Simulation summary

| formula | space group | case | method | remark | longitudinal wave velocity of the polycrystalline aggregate [km/s] | shear sound speed (polycrystalline) [km/s] | elastic-constant Debye temperature TD [K] | measured |
|---|---|---|---|---|---|---|---|---|
| La3ScS | Pm-3m | - | GGA-PBEsol | - | 4.165 | 2.299 | 238.0 | - |
| Ag4 Ba1 S4 Sr1 | C2/m | - | HSE12 | - | 4.006 | 2.138 | 248.8 | - |
| Al3 Sc2 Zn1 | Pmm2 | - | GGA-PBEsol | - | 7.056 | 4.400 | 554.7 | - |
| half-Heusler LuNiSb | F-43m | at 4 GPa | PET-OMAD-S (machine-learned potential) | - | 4.259 | 2.388 | 295.8 | LuNiSb (F-43m) at ambient pressure: longitudinal speed of sound = 4.5 km/s (polycrystal, 295 K, ultrasonic pulse measurement), transverse speed of sound = 2.585 km/s (polycrystal, 295 K, ultrasonic pulse measurement) |
| As1 Mo3 P2 | R32 | - | GGA-PBEsol | - | 7.083 | 4.064 | 548.4 | - |
| Ge4 Si2 V3 | C2 | - | GGA-PBEsol | - | 7.010 | 4.351 | 598.1 | - |
| Al5 As2 P2 Sb1 | Imm2 | - | GGA-PBEsol | - | 6.069 | 3.400 | 396.5 | - |
| Ba1 Cd2 Sb4 Sr3 | Cm | - | GGA-PBEsol | - | 3.300 | 1.847 | 189.1 | - |
| Au1 Ge1 Sb1 | P2_13 | - | HSE | - | 3.694 | 1.864 | 221.9 | - |
| H1 Li1 Pd2 | Fd-3m | - | optB88-vdW | - | 3.783 | 1.204 | 163.5 | - |
| YAgSn | F-43m | - | PET-OMat-S (machine-learned potential) | - | 4.036 | 2.177 | 245.5 | - |
| Co1 Cu2 Ni1 | P4/mmm | - | GGA-PBEsol | - | 5.508 | 2.680 | 404.6 | - |
| In4Ga2AlAsSb6 | Cm | - | GGA-PBEsol | - | 3.841 | 2.126 | 224.5 | - |
| Al1 As1 Ga1 In2 Sb3 | P1 | - | PET-OMat-S+D3(BJ) (machine-learned potential) | - | 3.955 | 2.159 | 230.4 | - |
| Ca4PoTe3 | Pm-3m | - | GGA-PBEsol | - | 3.829 | 2.233 | 232.9 | - |
| As2 B5 P1 Sb2 | Imm2 | - | GGA-PBEsol | - | 7.191 | 4.570 | 611.1 | - |
| Mn4Pd4BiSb3 | P-43m | - | PET-OMat-S (machine-learned potential) | - | 3.978 | 1.909 | 233.8 | - |
| MgZrMn4 | F-43m | - | MACE-MPA-0 (machine-learned potential) | - | 5.748 | 2.945 | 406.0 | - |
| Mg3 Sr1 | Fm-3m | - | GGA-PBEsol | - | 4.448 | 2.462 | 270.4 | - |
| Ag6 Ca1 Mg3 Sc2 | I4mm | - | GGA-PBEsol | - | 4.013 | 1.909 | 237.9 | - |
| Ge1 S1 Se2 Sn2 | Cm | - | r²SCAN | doubtful: it relaxed to a cell whose proportions differ from the given one's by over 8% | 2.893 | 1.653 | 184.2 | - |
| Al1 Rh1 Ru1 Ti1 | F-43m | - | PET-OMAD-S (machine-learned potential) | - | 6.521 | 3.708 | 513.8 | - |
| Nb5VAl2 | I4/mmm | - | HSE03 | - | 5.691 | 2.606 | 341.7 | - |
| Li1 Os1 Si1 Ta1 | F-43m | - | PET-OMat-S (machine-learned potential) | - | 5.280 | 2.893 | 398.2 | - |
| H2 I4 K1 Rb1 | I422 | - | DFT-LDA | - | 2.381 | 1.253 | 131.2 | - |
| Sb3 Sc4 Se1 | Pm-3m | - | PET-OMAD-S (machine-learned potential) | - | 4.819 | 2.752 | 318.5 | - |
| Cu1 Y1 Zn1 | Cmcm | - | GGA-PBEsol | - | 4.493 | 2.347 | 298.8 | - |
| Ca3 Pb1 Pd6 Sn2 | C2/m | - | r²SCAN | - | 3.340 | 1.904 | 227.1 | - |
| C1 Ge5 Si1 Sn1 | Cm | - | GGA-PBEsol | - | 5.159 | 2.988 | 361.3 | - |
| Al1 Ir4 Si2 Sn1 Sr4 | I4mm | - | HSE | - | 3.279 | 2.063 | 233.9 | - |
| CuAg3Br4 | P-43m | - | GFN1-xTB (tight binding) | - | 3.162 | 1.145 | 125.1 | - |
| Mo8 Nb1 Ta1 W2 | P-1 | - | GGA-PBEsol | - | 5.952 | 3.172 | 421.2 | - |